Simulation summary

* V6GeSb [Pm-3, #200], (100) slab, top layer V2Sb, then V: DFT-r2SCAN E_vac − EF 4.11 eV
* sigma-AlNb2, (001) slab, top layer half a plane of Nb, then Nb6Al5: DFT-r2SCAN E_vac − EF 3.99 eV
* Y6Se5 [C2/m], (001) surface, ending in 2 Se over 3 Y: r2SCAN+rVV10 E_vac − EF 4.67 eV
* Yb-123 (Cu3YbBa2O7), (010) slab, top layer Ba2YbO3, then Cu3O4: DFT-r2SCAN E_vac − EF 2.55 eV
* antiperovskite Cu3PdN, (100) slab, top layer PdCu, then Cu2N: DFT-r2SCAN E_vac − EF 4.85 eV
* Bi2In5Te [Cm, #8], (001) slab, top layer In, then Te: r2SCAN+rVV10 E_vac − EF 4.02 eV
* Ta3Sb [Pm-3n], (211) surface, ending in Ta over TaSb: DFT-r2SCAN E_vac − EF 3.82 eV
* Rh5LaSi2 [Immm, #71], (011) slab, top layer La, then Rh: DFT-r2SCAN E_vac − EF 2.88 eV
* AlIn3N4 [Cm, #8], (001) slab, top layer half a plane of In, then N: DFT-r2SCAN E_vac − EF 4.24 eV
* Zr2SbP [P63/mmc, #194], (10-11) slab, top layer Zr, then P: DFT-r2SCAN E_vac − EF 3.12 eV
* Pr2Tl [Pmmn], (001) surface, ending in half a plane of Pr over PrTl: DFT-r2SCAN E_vac − EF 2.98 eV
* Ti2ScN [Cmmm, #65], (010) slab, top layer Ti, then ScN: DFT-r2SCAN E_vac − EF 3.36 eV
* Nb3AsTe3 [P63/m], (11-20) surface, ending in Te over NbTe2, Nb and Nb: DFT-r2SCAN E_vac − EF 4.86 eV
* Ni2HoGe2 [I4/mmm, #139], (001) slab, top layer Ho, then Ge: DFT-r2SCAN E_vac − EF 2.88 eV
* GaCr2V [Ama2, #40], (011) slab, top layer half a plane of V, then VCrGa: DFT-r2SCAN E_vac − EF 3.93 eV
* YAg2In [Fm-3m], (111) surface, ending in Ag over In: DFT-r2SCAN E_vac − EF 3.90 eV
* Pt3YB [P4mm, #99], (101) slab, top layer Pt, then Pt and B: DFT-r2SCAN E_vac − EF 4.63 eV
* In4PtIrY2 [Amm2, #38], (100) slab, top layer In, then YIr: DFT-r2SCAN E_vac − EF 3.98 eV
* Cu3PSe2S2 [Pmn21], (100) surface, ending in S over 2 Cu: DFT-r2SCAN E_vac − EF 5.77 eV
* ZnIr4Sc3 [P4/mmm, #123], (100) slab, top layer 4 Ir, then Sc3Zn: DFT-r2SCAN E_vac − EF 4.48 eV
* L12 Pt3Ti, (110) slab, top layer half a plane of Pt, then TiPt: DFT-r2SCAN E_vac − EF 4.95 eV [experiment: Pt3Ti (Pm-3m): work function 5.02 eV (single crystal, (111) face, ultraviolet photoelectron spectroscopy)]
* Ga4Ba3Si2 [C2/m, #12], (20-1) slab, top layer Ba, then Ga: DFT-r2SCAN E_vac − EF 2.46 eV
* MnZrSi [Pnma, #62], (001) slab, top layer Zr, then Si: DFT-r2SCAN E_vac − EF 3.59 eV
* Os4Sr7O19 [C2/m, #12], (100) slab, top layer 2 O, then Sr: DFT-r2SCAN E_vac − EF 4.37 eV
* Mo3Si4 [I4/mmm, #139], (110) slab, top layer Mo3Si4, then Mo3Si4: DFT-r2SCAN E_vac − EF 4.33 eV
* Al8NbHf3 [R3m, #160], (10-11) slab, top layer half a plane of Al, then Hf, 3 Al and Nb: DFT-r2SCAN E_vac − EF 4.11 eV
* Ti5O2 [C2/c, #15], (301) slab, top layer Ti5O2, then Ti5O2: DFT-r2SCAN E_vac − EF 3.27 eV
* Ge3Si13 [P1, #1], (12-1) slab, top layer Ge2Si6, then GeSi7: DFT-r2SCAN E_vac − EF 4.81 eV
* WRu6Al5 [Cmmm], (021) surface, ending in Al over Ru, Al, Ru and W: DFT-r2SCAN E_vac − EF 4.50 eV
* Pt2Pd3Mn [Cmmm, #65], (131) slab, top layer Pt2Pd3Mn, then Pt2Pd3Mn: DFT-r2SCAN E_vac − EF 5.09 eV
* Sr4Ca5 [I4/mmm], (100) surface, ending in 2 Ca over Sr: DFT-r2SCAN E_vac − EF 2.70 eV
* Y6AsO12 [R-3, #148], (21-31) slab, top layer O, then O and 2 O: DFT-r2SCAN E_vac − EF 5.88 eV